{"formula": "FeAu", "sg": "R-3m", "case": "no spin", "xc": "LDA", "remark": "doubtful: it includes the strain energy of another functional's geometry", "relative energy vs. the run started from ferromagnetic order [meV per Fe atom]": 548.8}
{"formula": "CuAgSn", "sg": "R-3m", "xc": "SOGGA11", "enthalpy of formation [eV atom⁻¹]": -0.02}
{"formula": "AgBi3S5", "sg": "C2/m", "case": "+3% biaxial strain in the (100) plane, other dimensions held", "xc": "r2SCAN", "mean nearest-neighbour (NN) spacing [Å]": 2.647, "d_min(S–first shell) [Å]": 2.526, "first-shell S bond distance (max.) [Å]": 3.129}
{"formula": "Cs2SiS3", "sg": "C2/m", "case": "+3% uniaxial strain along [100]", "xc": "r2SCAN", "theoretical minimum direct band gap [eV]": 3.400}
{"formula": "COTe", "sg": "R3m", "case": "-1% uniaxial strain along [11-20]", "xc": "vdW-DF-cx", "strain energy [meV atom⁻¹]": 0.155, "uniaxial stress σ (positive in tension) [GPa]": -0.072}
{"formula": "TaMnPd6", "sg": "P4/mmm", "xc": "PET-OMat-S (machine-learned potential)", "atomic volume [A^3/atom]": 15.3}
{"formula": "CB4Cl6O", "sg": "R3m", "case": "at 1 GPa", "xc": "r²SCAN+D3(BJ)", "atomic volume [A^3/atom]": 19.6, "observed": "CB4Cl6O (R3m) at ambient pressure: volume 22.69 Å³/atom (292 K, diffraction)"}
{"formula": "Ag2CdGeSSe3", "sg": "P1", "xc": "PET-OMAD-S (machine-learned potential)", "atomic volume [A^3/atom]": 24.8}
{"formula": "FeRhPt4", "sg": "Amm2", "xc": "SCAN", "DOS within ~0.2 eV of E_F [states/eV per atom]": 0.965, "spin polarisation near the Fermi level [%]": -3.94, "largest atomic spin magnetic moment [Bohr magnetons]": 3.486}
{"formula": "Al2Ga3N3As2", "sg": "C2", "case": "+1.5% biaxial strain in the (001) plane", "xc": "r2SCAN", "strain energy [meV atom⁻¹]": 4.717, "average in-plane stress (σ_xx + σ_yy)/2 (tensile > 0) [GPa]": 3.413}
{"formula": "Cs4RbCuSb2", "sg": "R-3m", "xc": "GLLB-SC", "m_h* (harmonic average over directions) [mₑ]": 1.222}
{"formula": "sodium hexafluorohafnate", "sg": "P-31m", "xc": "PET-MAD-S 1.6 (machine-learned potential)", "minimum optical phonon frequency ω_min at the Γ point (imaginary modes negative) [cm^-1]": 72.21}